Calculated properties

Q: What does B3LYP give for beta-NaFeO2-type ZnGeN₂?
A: The theoretical min. direct gap is 3.44 eV.
Experiment gives it a band gap of 3.3 eV (orthorhombic, direct).

Q: What does HSE06 hybrid DFT give for eitelite Na₂Mg(CO₃)₂?
A: The theoretical min. direct gap is 6.71 eV.

Q: What does G0W0@r2SCAN give for CsCl-type CsAu (Pm-3m) (on the r2SCAN structure)?
A: The theoretical min. direct gap is 3.09 eV.

Task: estimate the r2SCAN meta-GGA result for monoclinic K₂WO₄ (No. 12).
Answer: theoretical min. direct gap 5.43 eV

Q: What does mBJ give for wakefieldite-(Nd) (NdVO₄) (on the r2SCAN structure) (remark: 4f levels left out)?
A: The theoretical min. direct gap is 3.83 eV.
In the lab, it shows an optical gap of 3.72 eV (zircon, single crystal, 298 K, direct, from Urbach-edge fit, optical absorption).

Q: What does HSE06 hybrid DFT give for cubic Tl₃VS₄ (No. 217)?
A: The theoretical min. direct gap is 2.91 eV.
In experiments on it, the band gap is 1.76 eV (cubic, photoconductivity).

Task: estimate the r2SCAN0 result for spinel FeCr₂O₄.
Answer: theoretical min. direct gap 4.31 eV
Experimentally, FeCr2O4 (Fddd) has a band gap of 2.5 eV (single crystal, 10 K, optical conductivity onset from reflectivity).

Task: estimate the G0W0@HSE06 result for tetragonal Cs₂PdSe₈ (No. 142) (on the r2SCAN+rVV10 structure).
Answer: theoretical min. direct gap 2.56 eV